crystal, space group, system, theory, remark, result, experiment
NbRu4CuAl4(010) surface, Amm2, 4.2 Å slab, MACE-MPA-0 (machine-learned potential), -, surface energy 1.91 J/m2, -
LaYbO3, Pnma, "(100) surface, 12.0 Å film", N12, 4f levels left out, electron affinity 1.84 eV, -
La4AsTe3(10-10) surface, R-3m, 5.1 Å slab, rev-vdW-DF2, -, density of states within about 0.2 eV of the Fermi level 0.550 states/eV per atom, -
Ba2InPbP(010) surface, P21/m, 4.7 Å slab, r2SCAN, -, ionization energy 2.45 eV, -
half-Heusler TmNiSb, -, -, PBEsol, -, density of states within about 0.2 eV of the Fermi level 3.168 states/eV per atom; mean Fermi velocity 0.611 10⁵ m/s; spin polarisation near the Fermi level -89.32 %; largest spin moment on one atom 1.510 μB, -
Zr4CN3(10-10) surface, P-3m1, 13.8 Å slab, HSE12, -, work function 3.10 eV, -
ZrSn2S6, P-31m, -, rVV10, -, lowest optical phonon at the zone centre (negative if imaginary) -49.12 cm⁻¹, -
Sc10Ga3As3, P-62m, -, LDA, doubtful: it includes the strain energy of another functional's geometry, formation energy -0.93 eV/atom, -
CaZnIn5, P4/mmm, "Na_Ca center, 1 out of 4", r2SCAN, -, substitution energy 1.12 eV, -
Ga6P4AsSb, Pm, "V_P^× center (site 2 of 4), 24-atom supercell, referenced to the pure elements", PBEsol, -, formation energy 2.74 eV, -
LaAu4AgGa2, R-3m, -, r2SCAN, -, lattice constant a 4.448 Å; lattice constant c 28.11 Å; density 12.14 g/cm³; mean distance to the nearest neighbour 2.775 Å; shortest distance between two atoms 2.699 Å, -
HgZn2Te3, Cc, -, HSE06, -, calculated widest gap near the Fermi level 1.378 eV; calculated gap between filled and empty levels 1.378 eV, -
Be4CoAl, F-43m, "neutral Be-on-Al antisite, 48-atom cell, from the pure elements", PET-OMat-S (machine-learned potential), -, formation energy 0.73 eV, -
TiNb2Ru4Al, R-3m, "C_i^× center, 32-atom supercell", LDA, -, density of states within about 0.4 eV of the Fermi level 0.426 states/eV per atom, -
MnGa2O4, C2/m, "(110) surface, 5.7 Å film", PBEsol, not the ground state, largest spin moment on one atom 4.070 μB, -
Si5C, P-4m2, -, GFN1-xTB (tight binding), -, density of states within about 0.4 eV of the Fermi level 0.055 states/eV per atom, -
HfFeP(100) surface, Pnma, 15.5 Å slab, MS-PBEl, doubtful: it includes the strain energy of another functional's geometry, surface energy 2.46 J/m2, -
Y4Ir7Ge6, Im-3m, -, SCAN+rVV10, -, density of states within about 0.4 eV of the Fermi level 0.348 states/eV per atom, -
Co3Pd(0001) surface, P63/mmc, 8.2 Å slab, MEAM (force field), -, surface energy 2.03 J/m2, -
CdGa4Bi4S, Cm, "V_Bi^× center (site 3 of 4), 30-atom supercell, referenced to the pure elements", HSE06, doubtful: it includes the strain energy of another functional's geometry, formation energy 2.02 eV, -
PtAgBi6, R-3, "Cd_Ag center, 1 out of 4", vdW-DF3-opt1, doubtful: it includes the strain energy of another functional's geometry, substitution energy 0.00 eV, -
Nb2Ir2GaBi, I-42d, -, r2SCAN, doubtful, hole mass (harmonic mean over directions) 0.533 m_e, -
Y5TiN6, C2/m, "P_N center (site 1 of 2), 1 out of 18", HSE06, -, density of states within about 0.4 eV of the Fermi level 0.138 states/eV per atom, -
La3NiSi3(010) surface, Imm2, 4.3 Å slab, LDA, doubtful: it includes the strain energy of another functional's geometry, surface energy 1.39 J/m2, -
Ba2CaRuO6(110) surface, Fm-3m, 5.9 Å slab, HSE06, not the ground state, electron affinity 3.22 eV, -
cobalt(II) antimonate (CoSb2O6), P-31m, "(11-20) surface, 10.4 Å slab", r2SCAN, not the ground state, calculated band gap 0.32 eV, "bulk CoSb2O6 (P42/mnm): optical gap 1.82 eV (powder, UV-visible spectroscopy)"
Sc5Co4Cu, P4/mmm, "(110) surface, 8.7 Å film", r2SCAN+rVV10, -, surface energy 2.02 J/m2, -
zinc tungsten oxide (ZnWO4), P21/c, "(010) surface, 11.7 Å slab", GAM, doubtful: it includes the strain energy of another functional's geometry, surface energy -0.25 J/m2, -
TiPtS3Se, Cm, -, r2SCAN+D3(BJ), -, lattice constant a 12.62 Å; lattice constant b 3.496 Å; lattice constant c 5.859 Å, -
Au6In2Sn(100) surface, C2/m, 8.7 Å slab, HISS, doubtful, density of states within about 0.2 eV of the Fermi level 0.252 states/eV per atom, -
Zr6VSb2, P-62m, -, HSE06, -, calculated band gap 0.00 eV, -
ZrAu2Al, Fm-3m, "Nb_Zr center, 1 out of 8", HSE06, -, substitution energy 2.04 eV, -